Li7BiO6 (space group R3) by r2SCAN -> CBM effective mass 0.85 m₀
Nb3B4 (space group Immm) by r2SCAN -> phonon contribution to the resistivity at T = 300 K along the best-conducting axis 8.09 μΩ cm, ρ_max/ρ_min over crystal directions 1.42, phonon contribution to the resistivity at 77 K (Ziman formula, r2SCAN meta-GGA) 0.66 μΩ cm, temperature coefficient of resistivity (TCR) due to electron-phonon scattering at 300 K, calculated with r2SCAN 0.461 % per K, electron transport lifetime τtr at 300 K (Drude model, r2SCAN) 14.6 fs, ħω_p (r²SCAN) 5.83 eV
HgV₂O₆ (mercury(II) metavanadate) (space group C2/m, No. 12) by r2SCAN -> electronic dielectric constant 4.99, lowest optic-mode frequency ω_opt,min 74 cm-1, highest Γ-point phonon frequency including LO–TO splitting 1010 cm-1, greatest of the three principal refractive indices 2.34, largest principal value of Z*(V) 5.93 e
SrCaSi (space group P4/nmm, No. 129) by G₀W₀@r²SCAN (with r²SCAN's spin-orbit coupling added) -> minimum vertical band gap from one-shot GW with spin-orbit coupling 1.15 eV, calculated G0W0+SOC direct–fundamental gap difference 0.07 eV
Li2PbSe2 (space group P-3m1) by r²SCAN+rVV10 -> volume per atom 22.6 Å^3/atom
Rb₃GeS₃ (space group C2/m, No. 12) by HSE06 -> calculated energy gap 3.08 eV
Ti2Os (space group I4/mmm) by PBEsol with the coupling to phonons -> Sommerfeld coefficient 10.82 mJ/(mol K²)
CaPt₂Al₂ (space group I4/mmm, No. 139) by r²SCAN, from the optical spectrum -> free-carrier plasma frequency ωp 6.04 eV
thoreaulite (SnTa₂O₆) by r2SCAN -> ΔEf -2.75 eV/atom
Cu₂HgI₄ (copper mercury iodide) (space group P-4m2, No. 115) by r2SCAN -> volume per atom 34.1 Å^3/atom; vs experiment: Cu2HgI4 (I-42m): volume = 32.45 Å³/atom (diffraction)
RhBi₂ (space group Pa-3, No. 205) by r2SCAN -> magnetization M 0.00 μ_B/atom
W₃O₆(BO₃)₂ (space group P1, No. 1) by HSE06 -> calculated Eg (direct) 4.06 eV
Hf₂BC (space group Cmcm, No. 63) by r2SCAN -> volume per atom 12.8 Å^3/atom
NaBaP (space group P4/nmm, No. 129) by r²SCAN+rVV10 with independent particles and HSE06's gap, where absorption reaches 1 per μm (remark: by direct transitions alone, 0.11 eV above the indirect gap) -> photon energy at which the absorption coefficient reaches 1 μm⁻¹ 1.17 eV
CsTlWO4 (space group C2/m) by r2SCAN -> ΔEf -2.06 eV/atom
LaNi₃Pt₂ (space group Cmmm, No. 65) by r2SCAN -> density ρ 12.31 g/cm³, formation energy with respect to competing phases -17 meV/atom, E_coh 5.48 eV/atom, DOS at the Fermi level 0.64 per eV per atom
gamma-copper iodide by r²SCAN+D4 -> density ρ 5.88 g/cm³, formation energy with respect to competing phases 25 meV/atom; vs experiment: density = 5.65 g/cm³ (zincblende)
Sr3O2(CN2) (space group P-3m1) by r2SCAN -> maximum phonon frequency ω_max at the Gamma point (no NAC) 2170 cm-1, frequency of the most intense Raman mode in the 120–400 cm⁻¹ range 258 cm-1, Raman scattering efficiency of the strongest peak in the 120–400 cm⁻¹ range 97.8 10⁻⁹ per cm and steradian, Raman efficiency summed over all non-longitudinal modes between 120 and 400 cm⁻¹ 162.9 10⁻⁹ per cm and steradian, area of the dominant Raman band in the 120–400 cm⁻¹ window normalised to the whole-spectrum area 24 %
Cs2ZnSiTe4 (space group I-42m) by r²SCAN+rVV10 -> magnetization M 0.00 μ_B/atom
TaVO₅ (space group P4/n, No. 85) by r2SCAN -> ΔEf -2.81 eV/atom
La3Th (space group Pm-3m) by r²SCAN+rVV10 -> volume per atom 33.9 Å^3/atom
LiCrTiS₄ (space group P2/m, No. 10) by r²SCAN+rVV10 -> maximum local moment m_max 2.63 Bohr magnetons, saturation magnetisation μ_0M_s 0.00 T, energy by which FM order is favored over the best competing order -20 meV per magnetic atom
(AsBr₃)(BrCl)₃ (space group R3, No. 146) by r2SCAN -> principal EFG component Vzz at Cl 43.25 10²¹ V/m², EFG asymmetry parameter η at Cl 0.06, ³⁵Cl NQR frequency 42.74 MHz, magnitude of the quadrupole coupling constant (QCC) of ³⁵Cl 85.44 MHz
Y₃GeC (space group Pm-3m, No. 221) by r²SCAN+rVV10 -> magnetization M 0.00 μ_B/atom